{"formula": "tetragonal Cs2CaSnBr6", "sg": "P4/mmm", "case": "at 1 GPa", "xc": "optB88-vdW", "computed band gap [eV]": 1.24}
{"formula": "orthorhombic TiSiO4", "sg": "Cmmm", "xc": "PBE", "bulk modulus [GPa]": 236}
{"formula": "monoclinic WSb2", "sg": "C2/m", "xc": "r2SCAN", "density of states within about 0.4 eV of the Fermi level [states/eV per atom]": 0.415}
{"formula": "orthorhombic KLaSn2O6", "sg": "Amm2", "case": "+2% biaxial strain in the (010) plane, other dimensions held", "xc": "HSE06@PBE", "computed band gap [eV]": 2.23}
{"formula": "orthorhombic Ga5AlP6", "sg": "C222", "case": "+2.4% biaxial strain in the (001) plane", "xc": "GLLB-SC", "mean electron mass [electron masses]": 0.32}
{"formula": "LiAg3O2", "sg": "Ibam", "case": "-1% biaxial strain in the (001) plane", "xc": "PBE", "longest distance from O to its first shell of neighbours [Å]": 2.142, "strain normal to the (001) plane [%]": 0.709}
{"formula": "tetragonal CdIn2SiO6", "sg": "I4/m", "xc": "MACE-MPA-0 (machine-learned potential)", "volume [Å³ per atom]": 11.8}
{"formula": "tetragonal Rb2InGaSe4", "sg": "I-42m", "xc": "LDA", "hole mass (harmonic mean over directions) [m_e]": 0.535}
{"formula": "CoNiSi2", "sg": "P4/mmm", "case": "-2.4% biaxial strain in the (100) plane", "xc": "PBEsol", "lowest optical phonon at the zone centre (negative if imaginary) [cm⁻¹]": 121.9}
{"formula": "TlI-type SnS", "xc": "rev-vdW-DF2", "remark": "doubtful", "computed smallest direct gap [eV]": 0.930, "observed": "SnS (alpha-SnS, orthorhombic Pnma): smallest direct gap 1.3 eV (single crystal, 300 K, spectroscopic ellipsometry)"}
{"formula": "HfMoN2", "sg": "P-3m1", "xc": "PBE", "volume [Å³ per atom]": 11.0}
{"formula": "hexagonal SnO2", "sg": "P6_222", "xc": "PBEsol", "volume [Å³ per atom]": 22.7, "observed": "SnO2 (P42/mnm): volume 11.97 Å³/atom (diffraction)"}